DFT results

crystal & symmetry & case & measured & theory & remark & result \\
\hline
AlNbO4 & P21/c & - & - & r2SCAN & - & E_form -3.01 eV atom⁻¹ \\
S₄WZr & P2/m & - & - & optB88-vdW & - & lowest optical phonon frequency at Γ (imaginary shown as negative) 88.10 cm-1 \\
stannite CdCu₂Se₄Sn & I4̄2m & uniaxial strain ∥ [001]: +3% & unstrained CdCu2Se4Sn (I-42m): volume 24.26 Å³/atom (diffraction) & HSEsol & - & atomic volume 24.1 Å³/atom \\
CoFe₆Ni₂Si₃ & Imm2 & - & - & r2SCAN & - & density of states N(E) averaged over approximately EF ± 0.4 eV 0.369 states/eV per atom; spin polarization around the Fermi energy -3.63 %; highest Γ-point phonon frequency of the simulation cell 349.9 cm-1; maximum site-projected spin moment 2.950 μB; excess enthalpy over a mechanical mixture of F4̄3m Fe₂CoSi and F4̄3m Fe₂NiSi -14.22 meV atom⁻¹ \\
ZnZrIrNi & F-43m & on the lattice of MgZrIrNi & - & HSE06 & - & lowest optical phonon frequency at Γ (imaginary shown as negative) 136.1 cm-1 \\
N₂SeZr₂ & P6₃/mmc & ε_biax = +1% in the (0001) plane & - & PBEsol & - & strain energy Es 3.025 meV atom⁻¹; average in-plane stress (tensile positive) 3.187 GPa \\
In₂MgSe₄ & I4̄2m & ε_biax = +1.6% in the (110) plane & - & HSE06 & - & (110) out-of-plane strain -0.588 % \\
ordered Si₁.₅Ge₀.₅C₃ & Cm & under biaxial strain of +1.5% in the (100) plane, other dimensions fixed & - & r2SCAN & - & strain energy Es 7.392 meV atom⁻¹; average in-plane stress (tensile positive) 7.509 GPa \\
CuHf & P4/nmm & - & - & HISS & - & lowest optical phonon frequency at Γ (imaginary shown as negative) 128.0 cm-1 \\
CsO₄Rb₂Re & I4̄ & - & - & r2SCAN & - & lowest optical phonon frequency at Γ (imaginary shown as negative) 53.82 cm-1 \\
Ruddlesden-Popper O₄Sr₂Ti & - & shear strain of +1.5% between the [001] and [110] directions & - & vdW-DF-C09 & - & computed smallest direct gap 2.138 eV \\
Al₂GaInN₅Sc & Cm & - & - & LDA & doubtful: it includes the strain energy of another functional's geometry & E_form -1.39 eV atom⁻¹ \\
As₈GeSe₈Sn₇ & P2 & - & - & r2SCAN+D3(BJ) & - & lowest optical phonon frequency at Γ (imaginary shown as negative) 20.43 cm-1 \\
CdHfO₄Zn & Amm2 & - & - & r2SCAN & doubtful: the cell and its end members may not have kept one structure & excess enthalpy over a mechanical mixture of Cmmm Zn₂HfO₄ and Cmmm Cd₂HfO₄ 38.95 meV atom⁻¹ \\
Be₂CdS₅Zn₂ & R3m & lattice fixed to that of Be₂CdZn₂Se₅ & - & HSE06 & - & computed band gap Eg 2.79 eV \\
AlC₂InZr₄ & P6̄m2 & - & - & PET-MAD-S 1.6 (machine-learned potential) & - & lowest optical phonon frequency at Γ (imaginary shown as negative) 62.00 cm-1 \\
SrBi2ZrO6 & R-3 & - & - & PBEsol & - & lowest optical phonon frequency at Γ (imaginary shown as negative) 77.90 cm-1; average electronic part of the relative permittivity 5.231; long-wavelength refractive index n∞ averaged over polarisation directions 2.287; refractive index difference ne − no -0.018 \\
CdPtF6 & R-3 & - & - & LDA & - & E_form -2.03 eV atom⁻¹ \\
Pb2GeSn & R-3m & - & - & r2SCAN & - & E_form 0.17 eV atom⁻¹ \\
PtFe2Ni & R-3m & - & - & PBEsol & - & total magnetic moment per atom 1.57 Bohr magnetons per atom \\
ordered InP₀.₂Sb₀.₈ & R3m & - & - & HSE06 & - & density of states N(E) averaged over approximately EF ± 0.2 eV 0.028 states/eV per atom \\
C₂NbSi₂W₃ & P3m1 & - & - & HSE12s+SOC & - & computed band gap Eg 0.00 eV \\
ordered Rb₀.₅K₀.₅Br & R3̄m & - & - & r2SCAN+SOC & - & atomic volume 38.7 Å³/atom \\
antiperovskite Ba₃OSn & Pm3̄m & - & volume 32.34 Å³/atom (diffraction) & LDA & - & atomic volume 30.2 Å³/atom \\